Calculated properties

| formula | symmetry | case | method | result | experimental value |
|---|---|---|---|---|---|
| HfNbMoIr | F-43m | 193Ir Mössbauer spectrum | DFT-r2SCAN | isomeric shift of iridium referred to Ir metal 1.33 mm/s; Ir quadrupole splitting 0.00 mm/s | - |
| Fe4Ni3Si | Immm | - | DFT-r2SCAN | resistivity–mean free path product along the worst axis 15.4 ×10⁻¹⁶ Ω m²; current spin polarization 76 % | - |
| TlHIF7 | P-1 | - | r2SCAN shifted to the HSE06 gap | refractive index extrapolated to infinite wavelength 1.67; electronic dielectric constant 2.78; index of refraction at 589 nm 1.69; long-wavelength birefringence 0.088; birefringence at a wavelength of 589 nm 0.094; ν_d 36 | - |
| CoRh2Ir2 | Immm | - | DFT-r2SCAN | 3d-projected local density of states at the Fermi level per eV per cobalt atom 1.09; 4d-projected local density of states at the Fermi level per eV per rhodium atom 1.03; 5d-projected local density of states at the Fermi level per eV per iridium atom 1.05 | - |
| NaNi2(SeO4)2(OH)·H2O | Cm | - | r2SCAN+U | conduction-band effective mass 0.61 m₀ | - |
| Ag3Au12Zn | P4/mmm | - | DFT-r2SCAN | E_f -0.08 eV atom⁻¹ | - |
| Sr3GeN | Pm-3m | - | r2SCAN+rVV10 | unscreened plasma frequency 2.31 eV; square root of the mean-square Fermi velocity 2.66 ×10⁵ m/s; ρ·λ 28.1 ×10⁻¹⁶ Ω m²; current spin polarization -19 % | - |
| LiCo2O4 | C2/c | - | r2SCAN+U | average QTAIM atomic volume of Li 2.9 Å³; average QTAIM atomic volume of Co 6.9 Å³; average QTAIM atomic volume of O 11.6 Å³ | - |
| La2Y2Si2O | I4/mmm | - | DFT-r2SCAN | calculated energy gap 0.00 eV | - |
| YAm4N5 | I4/m | - | DFT-r2SCAN | μ_0M 1.81 T; spin polarization P at the Fermi energy 100 % | - |
| InNp2F8 | C2/m | - | DFT-r2SCAN | shortest Np–F distance 2.32 angstrom; shortest In–F distance 2.89 angstrom | - |
| KLiAgF6 | C2 | - | r2SCAN shifted to the HSE06 gap | calculated E_onset − E_g 0.06 eV; photon energy at which the direct absorption coefficient reaches 10 μm⁻¹ 3.50 eV; linear absorption coefficient (direct transitions, 589 nm) 0.00 per μm; η_max of an ideal 0.5 μm thick solar cell (direct transitions only) 4.9 % | - |
| KFeSeS | C2 | - | r2SCAN+rVV10 | electric field gradient (EFG) V_zz at selenium nuclei -11.5 ×10²¹ V/m²; EFG asymmetry parameter η at the Se site 0.53; electric field gradient (EFG) V_zz at sulfur nuclei -4.62 ×10²¹ V/m²; EFG asymmetry parameter η at the S site 0.23; unsigned quadrupole coupling constant (QCC) of S 7.75 MHz; highest nuclear quadrupole resonance frequency of sulfur 3.91 MHz | - |
| CdGeAsP | Cc | - | r2SCAN shifted to the HSE06 gap | refractive index extrapolated to infinite wavelength 3.38; electronic dielectric constant 11.4; index of refraction at 589 nm 4.27; long-wavelength birefringence 0.041; birefringence at a wavelength of 589 nm 0.187; photon energy at which the direct absorption coefficient reaches 1 μm⁻¹ 1.27 eV | - |
| BaSn2S4 | Pnma | - | r2SCAN+rVV10 | bulk modulus of elasticity 28.6 GPa | - |
| Na2Lu2B2TeO10 | P2_1/c | - | DFT-r2SCAN | conduction-band effective mass 0.69 m₀ | - |
| CoPdP2O7 | C2 | - | r2SCAN+U | average QTAIM atomic volume of Co 9.8 Å³; average QTAIM atomic volume of Pd 16.3 Å³; average QTAIM atomic volume of P 2.8 Å³; average QTAIM atomic volume of O 13.7 Å³ | - |
| CeCmPo6 | Amm2 | - | r2SCAN+rVV10 | E_f -0.90 eV atom⁻¹ | - |
| NaBa3NbS6 | R-3c | - | DFT-HSE06 | calculated energy gap 1.82 eV | - |
| ZrTaNb2 | Fm-3m | - | DFT-r2SCAN | R at λ = 450 nm 47 %; R at λ = 550 nm 41 %; R at λ = 633 nm 62 %; R at λ = 650 nm 67 % | - |
| VMoO5 | P4/n | - | GW (G₀W₀@r2SCAN) | calculated direct gap E_g^dir 2.32 eV; calculated band gap with SOC 2.31 eV; QP renormalization factor Z_VBM 0.69; Z factor at the conduction band edge 0.72 | band gap 1.6 eV (photoacoustic spectroscopy) |
| ZrSi2 | Cmcm | - | DFT-r2SCAN | average QTAIM atomic volume of Zr 13.7 Å³; average QTAIM atomic volume of Si 18.3 Å³ | - |
| rhombohedral double perovskite Sr2CrOsO6 | - | - | DFT-r2SCAN | average spin moment per Cr atom including induced moments 2.71 Bohr magnetons; average spin moment per Os atom including induced moments 2.69 Bohr magnetons | - |
| Rh3ZnIn2 | P4/mmm | - | DFT-r2SCAN | mean atomic volume 15.4 Å³/atom | - |